Benchmark for CsRb2SiF7 (P4/mbm)

### Volume
| source | value | notes |
|---|---|---|
| r2SCAN | 17.18 Å³/atom | calculated |
| experiment | 17.59 Å³/atom | diffraction |